Computed values

Task: estimate the DFT-r2SCAN result for KThPt4 in P6/mmm.
Answer: formation energy -0.7 eV/atom

Task: estimate the DFT-r2SCAN result for Ti4Pt4Ge3Sb in P-43m.
Answer: formation energy -0.9 eV/atom

Task: estimate the DFT-r2SCAN result for Ta4Ga2C in Pbam.
Answer: formation energy -0.4 eV/atom

Q: What does DFT-r2SCAN give for Sc3B3NH in R-3m?
A: The formation energy is -1.2 eV/atom.

Task: estimate the DFT-r2SCAN result for barium cerate in Imma.
Answer: formation energy -3.4 eV/atom
As measured, BaCeO3 (Pnma) has a formation enthalpy of -1690 kJ/mol (298.15 K, solution calorimetry in HCl + KI).

Q: What does DFT-r2SCAN give for Lu5MgAl5SiO18 in P2_1?
A: The formation energy is -3.5 eV/atom.

Q: What does r2SCAN+rVV10 give for Ca5Ag3 in I4/mcm?
A: The formation energy is -0.2 eV/atom.

Task: estimate the DFT-r2SCAN result for Ni8GaAl in Amm2.
Answer: formation energy -0.3 eV/atom